DFT results

Task: estimate the LAK result for a sheet of Sn2S3Se (remark: doubtful).
Answer: valence band maximum below the vacuum level 6.77 eV

Task: estimate the GGA-PBEsol result for a free-standing 2D crystal of MoNbS2Se2.
Answer: DOS near EF (about ±0.2 eV) 0.547 states/eV per atom

Q: What does GGA-PBEsol give for CuNbP2 (R-3m)?
A: The enthalpy of formation is -0.22 eV/atom.

Task: estimate the r²SCAN result for hexagonal ScNaF4 (#174).
Answer: mean atomic volume 10.5 Å^3/atom
Measurements on ScNaF4 (P31) find a volume of 12.50 Å³/atom (293 K, diffraction).

Task: estimate the GGA-PBEsol result for Ruddlesden-Popper MoSr2O4.
Answer: min. optical phonon freq. at Γ (imag. as negative) 102.2 cm⁻¹

Q: What does r2SCAN+rVV10 give for orthorhombic ScHfB2 (#26)?
A: The DOS near EF (about ±0.2 eV) is 0.601 states/eV per atom.

Q: What does r²SCAN give for rhombohedral ScGaO3 (#167)?
A: The orientationally averaged effective hole mass (harmonic average) is 0.983 m0, the G_Hill is 75.56 GPa, the VRH-averaged elastic modulus E is 195.8 GPa, the elastic constant C11 is 323.1 GPa and the elastic constant C12 is 158.6 GPa.

Task: estimate the GGA-PBEsol result for orthorhombic PbGeSi (#74) (cell parameters taken from SnGeSi).
Answer: DOS near EF (about ±0.2 eV) 0.198 states/eV per atom

Task: estimate the PET-OMAD-S (machine-learned potential) result for rhombohedral Pb4AgSe4S4 (#160).
Answer: bulk modulus B0 33 GPa

Q: What does r²SCAN give for β-TaNO (#14)?
A: The theoretical band gap is 2.32 eV.
As measured, TaNO (P21/c) has a band gap of 2.4 eV.

Q: What does SCAN give for tetragonal ZrAl2BaO6 (#123)?
A: The orientationally averaged effective hole mass (harmonic average) is 1.954 m0.

Task: estimate the HSE06@PBE result for orthorhombic AlGa2BN4 (#25).
Answer: theoretical direct gap Eg,dir 3.776 eV

Task: estimate the MACE-MPA-0 (machine-learned potential) result for trigonal GaInCu2O4 (#164) (cell parameters taken from Cu2InAlO4).
Answer: bulk modulus B0 147 GPa

Task: estimate the GGA-PBE result for a free-standing 2D crystal of Ge4NBr4Cl (remark: doubtful).
Answer: E_vac − E_CBM 3.42 eV

Q: What does LDA give for a sheet of BiSb3Se3Te3 (remark: doubtful)?
A: The valence band maximum below the vacuum level is 5.77 eV.

Q: What does GGA-PBE give for rhombohedral Sn2CuAuNi4 (#166)?
A: The enthalpy of formation is -0.06 eV/atom.

Q: What does rev-vdW-DF2 give for trigonal GaSbBN3 (#156)?
A: The D_calc is 4.737 g cm⁻³, the nearest-neighbor distance averaged over all atoms is 1.858 Å, the a-axis length is 3.007 Å, the c is 21.86 Å and the mean distance d_avg of the 3 nearest atoms from the Sb site is 2.084 Å.

Task: estimate the PBE+D3(BJ) result for monoclinic In2SeS (#6).
Answer: orientationally averaged effective hole mass (harmonic average) 0.167 m0

Q: What does GGA-PBE give for a free-standing 2D crystal of NbSTe?
A: The a-axis length is 3.523 Å, the nearest-neighbor distance averaged over all atoms is 2.588 Å and the geometric thickness (center to center of the outermost atoms) is 3.359 Å.

Q: What does PBEsol+D4 give for rhombohedral Au2AsCl (#160) (cell parameters taken from Au2PCl)?
A: The DOS near EF (about ±0.2 eV) is 0.298 states/eV per atom and the average electron speed at the Fermi level is 5.529 10⁵ m/s.

Task: estimate the MACE-MPA-0 (machine-learned potential) result for TiTaSi2 (Pmm2).
Answer: mean atomic volume 15.2 Å^3/atom

Task: estimate the revPBE result for vacancy-ordered double perovskite PdRb2Cl6 (remark: doubtful).
Answer: orientationally averaged effective hole mass (harmonic average) 1.937 m0

Q: What does LDA give for orthorhombic Ni4Pt2FeCr (#47)?
A: The net spin moment is 0.75 μ_B/atom.

Q: What does r²SCAN give for orthorhombic NiCo4Si10 (#71) ((001) biaxial strain, ε = +1.6%)?
A: The longest Co bond length in the first coordination shell is 2.328 Å and the (001) out-of-plane strain is -1.428 %.